First-principles data

## alpha-GeSe in Pnma, sheet, 3 layers
LDA results
ionization potential: 4.45 eV
expt.: GeSe (orthorhombic (GeS-type, Pnma)): ionisation energy 5.47 eV (photoemission)

## Sc2InGaN4 in P4/mmm, (110) surface plane, d_slab = 9.0 Å
LDA results
ionization potential: 4.37 eV

## α-quartz SiO2, (0001) surface plane, d_slab = 5.5 Å
HSE06@PBE results
ionization potential: 9.61 eV
expt.: SiO2 (amorphous): ionisation energy 9.4 eV

## CuInSSe in Cc, (010) surface, 4.0 Å film
GGA-PBE results
ionization potential: 5.40 eV

## Sb2Se2Te in R-3m, isolated sheet, 1L nanosheet
HSE results
ionization potential: 5.79 eV

## ScSbSeTe2, isolated sheet
SCAN results
ionization potential: 5.48 eV

## Ga2AlAsSb2 in Imm2, (100) surface plane, d_slab = 8.6 Å
revTPSS results
ionization potential: 4.73 eV

## ordered Hf0.5Ti0.5O2 in I-4m2, (100) surface plane, d_slab = 5.8 Å
HSEsol results
ionization potential: 7.76 eV

## wurtzite AlAs, (11-20) surface plane, d_slab = 8.0 Å
WC results
ionization potential: 5.47 eV
expt.: AlAs (F-43m): ionisation energy 6 eV

## Li2GeO3 in Cmc21, (110) surface plane, d_slab = 9.5 Å
GGA-PBE results
ionization potential: 5.97 eV

## HfZrO4 in P21/m, (010) surface, 5.4 Å film
GGA-PBEsol results
ionization potential: 5.84 eV

## Mg4CdS5 in I-4m2, (100) surface, 8.1 Å film
HSE results
ionization potential: 6.82 eV

## GaBP2 in R3m, (11-20) surface, 7.0 Å film
HSE06@PBE results
ionization potential: 5.77 eV

## B2NP in P3m1, (11-20) surface, 8.6 Å film
r²SCAN results
ionization potential: 4.80 eV

## layered hexagonal AlN, (0001) surface plane, d_slab = 6.3 Å
GGA-PBE results
ionization potential: 5.42 eV
expt.: AlN (P63mc): ionisation energy 9.5 eV (air-exposed epitaxial film, unchanged after sputter and anneal, synchrotron ARUPS)

## SnGeS4, sheet
PBE+D3(BJ) results
ionization potential: 6.47 eV

## H2CrO2 in Cmc21, isolated sheet, 2 monolayers
HSEsol results
remark: not the ground state
ionization potential: 3.65 eV

## BiSbI6 in R3, isolated sheet, 3 monolayers
HSE06@PBE results
ionization potential: 6.49 eV

## Te2As2S in C2/m, (010) surface plane, d_slab = 7.7 Å
GGA-PBE results
ionization potential: 5.11 eV

## InGaSeTe, neutral Te-on-Se antisite defect (TeSe) in a sheet, periodic cell with 36 atoms
HSE results
remark: doubtful
ionization potential: 6.14 eV

## Pb6S3SeTe2 in P2/m, (110) surface plane, d_slab = 7.6 Å
PBE0@PBE results
ionization potential: 5.65 eV

## BaBiS2F, isolated sheet
GGA-PBE results
ionization potential: 5.47 eV

## SnHfO4 in I41md, (110) surface, 7.3 Å film
GGA-PBE results
ionization potential: 7.74 eV

## Ga3SbAs2 in P3m1, (11-20) surface plane, d_slab = 8.4 Å
GGA-PBE results
ionization potential: 4.81 eV